First-principles data

| formula | symmetry | theory | transverse sound velocity v_t of the polycrystalline aggregate [km s⁻¹] | elastic Debye temperature θ_D [K] | measured |
|---|---|---|---|---|---|
| GaAl₂Sb₃ | #119 | GGA-PBE | 2.578 | 272.4 | - |
| HfVSi₂ | #47 | r²SCAN | 2.866 | 386.4 | - |
| Hf₂N₂O | #44 | GGA-PBE | 1.852 | 226.9 | - |
| Al₃As₂Sb | #156 | GGA-PBE | 3.073 | 343.8 | - |
| wurtzite SiGe | P63mc | PET-MAD-S 1.6 (machine-learned potential) | 3.542 | 421.4 | - |
| TaW₂Mo | #15 | PET-OMat-S (machine-learned potential) | 2.501 | 327.8 | - |
| rutile manganese difluoride | #136 | r²SCAN | 2.708 | 386.7 | transverse speed of sound 2.764 km/s (rutile, 293 K, Hill average of single-crystal constants, pulse ultrasonic), Debye temperature 367 K (rutile, from elastic constants) |
| TiZrGe | #63 | GGA-PBE | 3.131 | 392.7 | - |
| LuYTa₂O₈ | #5 | r²SCAN | 3.011 | 436.7 | - |
| aluminum oxide | #160 | GGA-PBEsol | 5.483 | 870.9 | Al2O3 (phase not stated): transverse speed of sound 6.4 km/s, Debye temperature 923 K (approximate) |
| GeSiS₂Se₂ | #5 | GGA-PBEsol | 2.050 | 232.4 | - |
| Ga₂AlP₃ | #119 | r2SCAN+D3(BJ) | 3.936 | 476.9 | - |
| In₄PAs₃ | #25 | r²SCAN | 2.386 | 261.6 | - |
| Sb | Im-3m | rVV10 | 1.449 | 159.4 | Sb (R-3m): transverse speed of sound 1800 m/s, or 1.8 km/s (295 K), Debye temperature 200 K (0 to 300 K, approximate value) |
| OsPAs | #31 | GGA-PBE | 3.644 | 474.2 | - |
| SiSnGe₂O₈ | #65 | GGA-PBEsol | 4.655 | 723.0 | - |
| SnSi4C5 | I-4 | GGA-PBEsol | 6.097 | 893.0 | - |
| RhNiAl₂ | #12 | GGA-PBEsol | 3.077 | 436.7 | - |
| In5NP3As | Imm2 | r²SCAN | 2.563 | 296.1 | - |
| Ca₂In₂O₅ | #25 | r²SCAN | 2.706 | 362.7 | - |
| alpha-quartz SiO2 | P3221 | GGA-PBEsol | 3.916 | 540.6 | transverse speed of sound 4.09 km/s (295 K, Voigt-Reuss-Hill average of measured elastic constants), Debye temperature 602 K (hexagonal, from elastic constants, from elastic data) |
| 4H-germanium | #194 | GGA-PBE | 2.913 | 332.6 | Ge (Fd-3m): Debye temperature 362 K (below 4 K); Ge (cubic, Fd-3m): transverse speed of sound 3.207 km/s (0 K) |
| Mg₂CdZn₂S₅ | #44 | GGA-PBEsol | 2.561 | 307.8 | - |
| ZrTiSi₂ | #25 | DFT-LDA | 2.957 | 396.9 | - |
| Pb₂TiSiO₆ | #225 | GGA-PBEsol | 3.538 | 526.6 | - |
| anatase-type zirconium dioxide | - | DFT-LDA | 2.622 | 367.7 | ZrO2 (phase not stated): transverse speed of sound 3660 m/s (ceramic, sample density 5.70 g/cm3) |
| Pt₂AgZn | #47 | optB88-vdW | 1.577 | 211.7 | - |
| PdNi | Fd-3m | SevenNet-l3i5 (machine-learned potential) | 2.448 | 343.8 | - |
| ScInN₂ | #156 | PET-OMat-S+D3(BJ) (machine-learned potential) | 4.152 | 599.8 | - |
| Al₃P₂As | #44 | r2SCAN+D3(BJ)-ATM | 4.161 | 498.6 | - |
| Ag2InGaTe4 | Ama2 | PET-OMat-S (machine-learned potential) | 1.439 | 149.2 | - |
| silver(I) telluride | #64 | GGA-PBEsol | 1.153 | 137.8 | Ag2Te (α, monoclinic, P21/c): Debye temperature 150 K (80 K) |